First-principles data

Formula; Space group; System; measured; Method; Result
Cs4FeGa3S8; P1, no. 1; -; -; HSE06; theoretical band gap in the presence of spin-orbit coupling 3.00 eV
CaAlO(BO3); Cccm, no. 66; non-spin-polarized; -; r2SCAN; "D_calc 2.59 g/cm^3; crystal binding energy relative to isolated atoms 6.46 eV/atom"
Mg2CdZnSe4; I-42m, no. 121; temperature: 300; -; HSE06; c-axis lattice thermal conductivity at 300 K from the Boltzmann transport equation with HSE06 6.82 W m-1 K-1
Au2Cd3; P-3m1, no. 164; -; -; r²SCAN, from the Fermi surface; average plasma frequency 7.37 eV
Sc6Fe2Tl; Immm; -; -; r2SCAN; B0 67 GPa
Zn2HfO4; C2/m, no. 12; -; -; HSE06; "theoretical smallest direct gap 4.55 eV; theoretical band gap in the presence of spin-orbit coupling 4.53 eV; D_calc 6.86 g/cm^3; energy above the lowest-energy combination of other phases 56 meV atom⁻¹"
In2O(PO4); P-1, no. 2; -; -; r²SCAN+rVV10; B0 103 GPa
TbNi6Ge4; R-3m, no. 166; -; -; r²SCAN, at 300 K with vibrations; mean atomic volume at T = 300 K (r²SCAN, lattice vibrations included) 13.52 Å3/atom
Ag2MgSiTeSe3 (110); Cm, no. 8; -; -; r2SCAN; γ_surf 0.32 J m⁻²
MgZrNb2O8; P2, no. 3; temperature: 300; -; r2SCAN; phonon thermal conductivity along the c axis at 300 K from r2SCAN Boltzmann transport calculations 5.79 W m-1 K-1
LaScNi2Si2; P-3m1, no. 164; -; -; r²SCAN, with independent particles; "extinction coefficient κ of the film at a wavelength of 193 nm 2.11; thin-film refractive index (n) at λ = 193 nm 1.60; thickness giving an optical density (OD) of 3 at a wavelength of 193 nm 51 nm"
UHfZr2C4; R3m, no. 160; -; -; r2SCAN; E_form -0.84 eV/atom
HfGeS; P4/nmm, no. 129; -; -; r2SCAN; "bandwidth of hyperbolic dispersion 0.55 eV; C*ab 1; L* colour parameter 71.6; a* (+ red, − green) 0.00; CIELAB b* -1; lowest principal plasma energy 1.09 eV"
Hf3TaRu4; P4/mmm, no. 123; -; -; r2SCAN; E_form -0.73 eV/atom
Sr2Zn7; Cmcm; (100) surface; -; r2SCAN; γ_surf 0.59 J m⁻²
ZrNb2C3; P-3m1; spin-orbit: if heavy; -; isotropic Eliashberg theory in r²SCAN; Tc (isotropic Migdal–Eliashberg) 8.3 K
Pd2Sb; Cmc21; (111) surface; -; r2SCAN; γ_surf 0.91 J m⁻²
AgMg2InSe4 (010); Cm, no. 8; -; -; r2SCAN; γ_surf 0.41 J m⁻²
orthorhombic magnesium silicon nitride; Pna2_1, no. 33; -; thermal conductivity 23 W/(m K) (polycrystal, 300 K); Boltzmann equation in r²SCAN; "Wigner coherence term as a fraction of the total lattice thermal conductivity at 300 K (r2SCAN, Boltzmann transport) 0.53 %; maximum-to-minimum directional phonon thermal conductivity ratio at 300 K from the r²SCAN functional 1.13; lattice thermal conductivity along the least conductive direction at 300 K (r2SCAN) 53.65 W m-1 K-1; r2SCAN average phonon linewidth-to-frequency ratio at 300 K 0.4 %; average κL at 300 K (BTE, r2SCAN) 58.30 W m-1 K-1"
Ca3Nb4O12F2; R-3m, no. 166; -; -; r2SCAN; "D_calc 4.23 g/cm^3; energy above the lowest-energy combination of other phases 39 meV atom⁻¹; crystal binding energy relative to isolated atoms 6.48 eV/atom"
Ag2NiF6; P2_1/c, no. 14; -; -; r2SCAN; E_form -1.61 eV/atom
CaAl4 (101); I4/mmm, no. 139; -; -; r2SCAN; workfunction 3.25 eV
chalcopyrite MgSnAs2; -; -; -; r2SCAN; highest principal lattice thermal conductivity (LTC) at 300 K from an r2SCAN phonon BTE calculation 14.44 W m-1 K-1
NbNi5Cu2; I4/mmm, no. 139; -; -; r2SCAN; mean atomic volume 11.5 Å3/atom